orthorhombic chromium(VI) oxide (CrO₃) in Ama2, treated as non-magnetic / r2SCAN+U / E_form: -1.49 eV atom⁻¹ [experiment: CrO3 (Ama2): formation enthalpy -579.9 kJ/mol (298 K)]
hexagonal PbHgBa in P6₃/mmc / PBEsol / E_form: -0.53 eV atom⁻¹
trigonal V₂InRb₃O₈ in P3̄m1 / r2SCAN / E_form: -2.40 eV atom⁻¹
cubic CoNi₆LiO₈ in Fm3̄m / r2SCAN+U / E_form: -1.34 eV atom⁻¹
tetragonal AuHf₂ in I4/mmm / PBE / E_form: -0.44 eV atom⁻¹
monoclinic ThTl₂Cl₆ in P2₁/c / HSE06 / calculated min. direct gap: 5.27 eV
Sc2Rh5BeB2 in P4/mbm / PBE / calculated density: 8.30 g/cc / signed distance to the hull of all other phases (positive above): -54 meV atom⁻¹ / E_coh: 6.14 eV atom⁻¹ / density of states at the Fermi level: 0.44 per eV per atom
double perovskite FeMnLa₂O₆ in P2₁/c / r2SCAN+U / largest altermagnetic splitting between spin-up and spin-down bands: 0.14 eV / average altermagnetic (AM) splitting of opposite-spin bands: 0.054 eV / energy of the lowest non-altermagnetic order relative to the lowest altermagnetic order: 3.1 meV per magnetic atom
orthorhombic BeOsV in Pnma / r2SCAN / volume: 12.0 Å³ per atom
NaSnP in P63mc / r2SCAN / E_form: -0.40 eV atom⁻¹
monoclinic WCoMgCl₇ in P2/c / r2SCAN+U+rVV10 / calculated density: 3.25 g/cc / signed distance to the hull of all other phases (positive above): 39 meV atom⁻¹
orthorhombic chromium antimony trisulfide (CrSbS₃) in Pnma / r2SCAN+rVV10 / magnetization M: 0.60 μB per atom
HfCo3Be2 in P6/mmm / PBE / volume: 11.3 Å³ per atom
Cu3MnO5 in C2/m / r2SCAN / magnetization M: 0.44 μB per atom
ilmenite-type lithium metatantalate / r2SCAN / E_form: -2.90 eV atom⁻¹ [experiment: LiTaO3 (rhombohedral, R3c): formation enthalpy -1416 kJ/mol (powder, 298 K, oxide melt solution calorimetry with thermochemical cycle)]
CrMoO3F3 in R3 / r2SCAN+U / max. atomic moment: 2.36 Bohr magnetons / net magnetization: 0.00 T / FM stabilisation energy against the most favourable competing order: -3.7 meV per magnetic atom